Calculations on LiMgVO4 [Cmcm] with DFT (LDA) yield a unit-cell edge length a of 5.542 angstrom, a length of lattice vector b of 8.459 angstrom and a lattice parameter c of 6.126 angstrom. Measurements on it find a = 5.628, b = 8.612, c = 6.238 Å (293 K, diffraction, on the paper's own axes).

With revPBE+D3, we obtain for VMoO5 [P4/n, no. 85] (remark: D3 may have made this false) a unit-cell edge length a of 6.548 angstrom and a lattice parameter c of 4.345 angstrom. Measurements on it find a = 6.608 Å.

Calculations on BaFe12O19 [P63/mmc, no. 194] with DFT-r2SCAN yield a unit-cell edge length a of 5.870 angstrom and a lattice parameter c of 23.106 angstrom. Measurements on it find a = 5.876, c = 23.17 Å (magnetoplumbite (M-type), 298 K).

With DFT-PBE, we obtain for FeB-type ThSi a unit-cell edge length a of 7.967 angstrom, a length of lattice vector b of 4.136 angstrom and a lattice parameter c of 5.897 angstrom. As measured, ThSi (Pnma) has a = 7.88, b = 4.15, c = 5.89 Å (diffraction, on the paper's own axes).